Within PBEsol, the bismuth ruthenium iron oxide Bi2RuFeO6 (R3) ([0001] axis strained by +3.6%, remaining dimensions unchanged) is found to have a density of states within about 0.2 eV of the Fermi level of 0.702 states/eV per atom, a spin polarisation near the Fermi level of 26.49 %, a largest spin moment on one atom of 3.636 μB, an energy relative to the unstrained cell of 3.994 meV/atom and a uniaxial stress, positive in tension of 3.368 GPa.
Within PET-OMat-S (machine-learned potential), InBAsSb (Pmm2) is found to have a volume of 23.3 Å³ per atom.
ScAlN2 (P3m1) (on the lattice of GaAlN2) was studied in LDA (remark: without LO-TO splitting), where its top optical phonon equals 788 cm⁻¹.
Within rev-vdW-DF2, BiCoO2S (Pmm2) (under 3 GPa) is found to have a net moment of 0.00 μB per atom.
Within CHGNet 0.3.0 (machine-learned potential), the hafnium vanadium oxide HfVO4 (I-4m2) (I-4m2 starting geometry) is found to have a lowest optical phonon at the zone centre (negative if imaginary) of -163.6 cm⁻¹.
Within revPBE, Mg2MoN2I (P-6m2) is found to have a volume of 16.1 Å³ per atom.
WSSe (R3m) was studied in PBE0@PBE, where its calculated band gap equals 1.91 eV. Measurements on WSSe (R3m) find an optical gap of 1.84 eV (film, 1 layer, photoluminescence band centre).
LiZnSb (P4/nmm) was studied in rSCAN (remark: doubtful), where its density of states within about 0.2 eV of the Fermi level equals 0.046 states/eV per atom.
Within PBE+U, K2NiF4-type Sr2MnO4 is found to have a net moment of 0.00 μB per atom.
Within GW (G₀W₀@PBE), cubic barium titanate (Pm-3m) (keeping the PbTiO3 lattice) is found to have a calculated smallest direct gap of 3.220 eV. When unstrained BaTiO3 (Pm-3m) is measured, the band gap is 3.41 eV (thermal gap from high-temperature equilibrium conductivity (above 600 C), conductivity minimum vs PO2).
NiPt intermetallic (R-3m) was studied in PBE, where its density of states within about 0.2 eV of the Fermi level equals 1.454 states/eV per atom, its spin polarisation near the Fermi level equals -67.82 %, its largest spin moment on one atom equals 0.848 μB and its energy relative to the P4/mmm structure equals 38.26 meV/atom. In experiments on Ni0.5Pt0.5 (alloy, Fm-3m), the ordered moment is 0.28 μB (for Ni, magnetic diffuse neutron scattering).
Within rev-vdW-DF2, ordered GeS0.5Se0.5 (P2_1/m) (-0.8% [100] uniaxial strain) is found to have a hole mass (harmonic mean over directions) of 0.454 m_e, an energy relative to the unstrained cell of 0.139 meV/atom and a uniaxial stress, positive in tension of -0.173 GPa.
Within PW91, ordered Sn0.2Si0.8C (R3m) is found to have a hole mass (harmonic mean over directions) of 0.611 m_e.
the yttrium scandium nitride Y2Sc3N5 (R-3m) was studied in AM05, where its volume equals 12.4 Å³ per atom.
LiO4I (I41/a) was studied in PBE (remark: doubtful), where its volume equals 14.9 Å³ per atom. Experimentally, LiO4I (P21/c) has a volume of 14.40 Å³/atom (diffraction).
Within r²SCAN, ZrGe3Si2N8 (Pm) is found to have a calculated smallest direct gap of 2.823 eV.